r²SCAN run on Pr3SbO7 [Cmcm] (remark: 4f levels left out) finished: pressure derivative of the band gap = 32.9 meV/GPa, calculated volumetric deformation potential of the energy gap = -4.36 eV, calculated logarithmic volume derivative of the minimum direct bandgap = -4.46 eV, modulus of hydrostatic compression = 133 GPa
r2SCAN+U run on C-type CrP3O9 finished: pressure derivative of the band gap = 35.3 meV/GPa, calculated volumetric deformation potential of the energy gap = -2.20 eV, calculated logarithmic volume derivative of the minimum direct bandgap = -2.20 eV, logarithmic volume derivative of the magnetic moment = 0.01, modulus of hydrostatic compression = 62.2 GPa
r2SCAN+rVV10 run on Mo2TeS3 [P3m1] finished: pressure derivative of the band gap = -23.9 meV/GPa, calculated volumetric deformation potential of the energy gap = 0.97 eV, calculated logarithmic volume derivative of the minimum direct bandgap = -1.86 eV, modulus of hydrostatic compression = 40.5 GPa
r²SCAN run on Y4Zr3O12 [P-1] finished: pressure derivative of the band gap = 6.5 meV/GPa, calculated volumetric deformation potential of the energy gap = -1.10 eV, calculated logarithmic volume derivative of the minimum direct bandgap = -0.93 eV, modulus of hydrostatic compression = 170 GPa
r2SCAN+rVV10 run on YCl2 [R3m] finished: pressure derivative of the band gap = -49.3 meV/GPa, calculated volumetric deformation potential of the energy gap = 1.12 eV, calculated logarithmic volume derivative of the minimum direct bandgap = 0.26 eV, logarithmic volume derivative of the magnetic moment = -0.01, modulus of hydrostatic compression = 22.8 GPa
r2SCAN+U run on ZnCrRhO4 [Imma] finished: pressure derivative of the band gap = 10.3 meV/GPa, calculated volumetric deformation potential of the energy gap = -2.05 eV, calculated logarithmic volume derivative of the minimum direct bandgap = -2.05 eV, logarithmic volume derivative of the magnetic moment = 0.20, modulus of hydrostatic compression = 200 GPa
r2SCAN+U run on MgTi11O20 [Cm] finished: pressure derivative of the band gap = -19.0 meV/GPa, calculated volumetric deformation potential of the energy gap = 3.31 eV, logarithmic volume derivative of the magnetic moment = 0.12, modulus of hydrostatic compression = 174 GPa
r2SCAN+rVV10 run on C16H12N2S2 [P21/m] finished: pressure derivative of the band gap = -53.8 meV/GPa, calculated volumetric deformation potential of the energy gap = 0.75 eV, calculated logarithmic volume derivative of the minimum direct bandgap = 0.75 eV, modulus of hydrostatic compression = 13.8 GPa
r2SCAN+U run on Zn2Fe3CrO8 [R-3m] finished: pressure derivative of the band gap = -8.2 meV/GPa, calculated volumetric deformation potential of the energy gap = 1.53 eV, calculated logarithmic volume derivative of the minimum direct bandgap = 1.23 eV, logarithmic volume derivative of the magnetic moment = 0.09, modulus of hydrostatic compression = 188 GPa
r2SCAN+U run on Cu2CoB2O6 [P21/c] finished: pressure derivative of the band gap = -27.0 meV/GPa, calculated volumetric deformation potential of the energy gap = 2.42 eV, calculated logarithmic volume derivative of the minimum direct bandgap = 2.27 eV, logarithmic volume derivative of the magnetic moment = 0.03, modulus of hydrostatic compression = 89.6 GPa
r²SCAN run on T′-phase Sm2CuO4 (remark: 4f levels left out; 4f moments left out) finished: pressure derivative of the band gap = 2.1 meV/GPa, calculated volumetric deformation potential of the energy gap = -0.33 eV, calculated logarithmic volume derivative of the minimum direct bandgap = -0.38 eV, logarithmic volume derivative of the magnetic moment = 0.15, modulus of hydrostatic compression = 153 GPa
r2SCAN+U run on MgNi2O4 [I41/a] finished: pressure derivative of the band gap = 5.6 meV/GPa, calculated volumetric deformation potential of the energy gap = -0.99 eV, calculated logarithmic volume derivative of the minimum direct bandgap = -1.40 eV, logarithmic volume derivative of the magnetic moment = 0.99, modulus of hydrostatic compression = 177 GPa
r2SCAN+rVV10 run on C9H12BIO5 [P-1] finished: pressure derivative of the band gap = -95.5 meV/GPa, calculated volumetric deformation potential of the energy gap = 1.31 eV, calculated logarithmic volume derivative of the minimum direct bandgap = 1.40 eV, modulus of hydrostatic compression = 13.7 GPa
r2SCAN+rVV10 run on La2NTe [Cccm] finished: pressure derivative of the band gap = 19.4 meV/GPa, calculated volumetric deformation potential of the energy gap = -0.91 eV, calculated logarithmic volume derivative of the minimum direct bandgap = -2.11 eV, logarithmic volume derivative of the magnetic moment = 0.01, modulus of hydrostatic compression = 46.8 GPa
r2SCAN+rVV10 run on CsSbSe2 [P21/c] finished: pressure derivative of the band gap = 19.6 meV/GPa, calculated volumetric deformation potential of the energy gap = -0.35 eV, calculated logarithmic volume derivative of the minimum direct bandgap = -1.68 eV, modulus of hydrostatic compression = 17.7 GPa
r²SCAN run on δ1-LiZnPO4 finished: pressure derivative of the band gap = 50.7 meV/GPa, calculated volumetric deformation potential of the energy gap = -2.96 eV, calculated logarithmic volume derivative of the minimum direct bandgap = -2.70 eV, modulus of hydrostatic compression = 58.4 GPa
r²SCAN run on CuCoSiS4 [Imma] finished: pressure derivative of the band gap = 3.7 meV/GPa, calculated volumetric deformation potential of the energy gap = -0.43 eV, calculated logarithmic volume derivative of the minimum direct bandgap = -1.01 eV, modulus of hydrostatic compression = 116 GPa
r2SCAN+rVV10 run on C16H28N2O5 [P1] finished: pressure derivative of the band gap = -61.2 meV/GPa, calculated volumetric deformation potential of the energy gap = 0.75 eV, calculated logarithmic volume derivative of the minimum direct bandgap = 0.91 eV, modulus of hydrostatic compression = 12.2 GPa
r²SCAN run on Cu6NbVSe8 [P-42m] finished: pressure derivative of the band gap = 15.3 meV/GPa, calculated volumetric deformation potential of the energy gap = -0.59 eV, modulus of hydrostatic compression = 38.9 GPa
r²SCAN run on scheelite-type ThGeO4 finished: pressure derivative of the band gap = 34.8 meV/GPa, calculated volumetric deformation potential of the energy gap = -6.55 eV, calculated logarithmic volume derivative of the minimum direct bandgap = -6.55 eV, modulus of hydrostatic compression = 189 GPa [measured: bulk modulus 184 GPa (scheelite)]
r²SCAN run on LiSrAl3N4 [P-1] finished: pressure derivative of the band gap = 2.9 meV/GPa, calculated volumetric deformation potential of the energy gap = -0.41 eV, calculated logarithmic volume derivative of the minimum direct bandgap = -1.21 eV, modulus of hydrostatic compression = 139 GPa
r2SCAN+rVV10 run on MoS2 [P63/mmc] finished: pressure derivative of the band gap = -40.0 meV/GPa, calculated volumetric deformation potential of the energy gap = 1.22 eV, calculated logarithmic volume derivative of the minimum direct bandgap = -0.96 eV, modulus of hydrostatic compression = 30.5 GPa [measured: bulk modulus 53.4 GPa (powder, energy-dispersive synchrotron XRD in a diamond anvil cell); MoS2 (phase not stated): pressure slope of the gap 22.1 meV/GPa (monolayer, 298 K, mechanically exfoliated, on substrate, direct, photoluminescence)]
r²SCAN run on Na3GaS3 [P21/c] finished: pressure derivative of the band gap = 124 meV/GPa, calculated volumetric deformation potential of the energy gap = -3.48 eV, calculated logarithmic volume derivative of the minimum direct bandgap = -3.11 eV, modulus of hydrostatic compression = 28.0 GPa
r2SCAN+rVV10 run on SrAg2SiSe4 [I222] finished: pressure derivative of the band gap = -36.8 meV/GPa, calculated volumetric deformation potential of the energy gap = 1.60 eV, calculated logarithmic volume derivative of the minimum direct bandgap = 1.92 eV, modulus of hydrostatic compression = 43.5 GPa
r2SCAN+rVV10 run on Cs3Cu2Cl5 [Pnma] finished: pressure derivative of the band gap = 169 meV/GPa, calculated volumetric deformation potential of the energy gap = -2.99 eV, calculated logarithmic volume derivative of the minimum direct bandgap = -3.07 eV, modulus of hydrostatic compression = 17.7 GPa
r²SCAN run on Na2Ho2B2TeO10 [P21/c] (remark: 4f levels left out) finished: pressure derivative of the band gap = 36.9 meV/GPa, calculated volumetric deformation potential of the energy gap = -4.06 eV, calculated logarithmic volume derivative of the minimum direct bandgap = -3.40 eV, modulus of hydrostatic compression = 110 GPa
r2SCAN+U+rVV10 run on Cr2MoO8 [Cm] finished: pressure derivative of the band gap = -49.3 meV/GPa, calculated volumetric deformation potential of the energy gap = 1.89 eV, calculated logarithmic volume derivative of the minimum direct bandgap = 1.60 eV, logarithmic volume derivative of the magnetic moment = 0.07, modulus of hydrostatic compression = 38.3 GPa
r2SCAN+rVV10 run on BaAu2GeSe2S2 [C2] finished: pressure derivative of the band gap = -138 meV/GPa, calculated volumetric deformation potential of the energy gap = 4.65 eV, calculated logarithmic volume derivative of the minimum direct bandgap = 5.21 eV, modulus of hydrostatic compression = 33.7 GPa
r2SCAN+rVV10 run on Tl2OsBr6 [I4/mmm] finished: pressure derivative of the band gap = -48.5 meV/GPa, calculated volumetric deformation potential of the energy gap = 1.15 eV, calculated logarithmic volume derivative of the minimum direct bandgap = 0.72 eV, logarithmic volume derivative of the magnetic moment = 0.33, modulus of hydrostatic compression = 23.7 GPa
r²SCAN run on MgCo2Ga2 [P4/m] finished: pressure derivative of the band gap = -21.5 meV/GPa, calculated volumetric deformation potential of the energy gap = 2.49 eV, calculated logarithmic volume derivative of the minimum direct bandgap = 1.76 eV, logarithmic volume derivative of the magnetic moment = 2.01, modulus of hydrostatic compression = 116 GPa
r2SCAN+U run on Sr2YFe3O8 [P4/mmm] finished: pressure derivative of the band gap = -45.3 meV/GPa, calculated volumetric deformation potential of the energy gap = 6.56 eV, calculated logarithmic volume derivative of the minimum direct bandgap = 5.19 eV, logarithmic volume derivative of the magnetic moment = 0.13, modulus of hydrostatic compression = 145 GPa
r2SCAN+U run on BaMo2(P2O7)2 [C2/c] finished: pressure derivative of the band gap = 66.9 meV/GPa, calculated volumetric deformation potential of the energy gap = -3.92 eV, logarithmic volume derivative of the magnetic moment = 0.01, modulus of hydrostatic compression = 58.6 GPa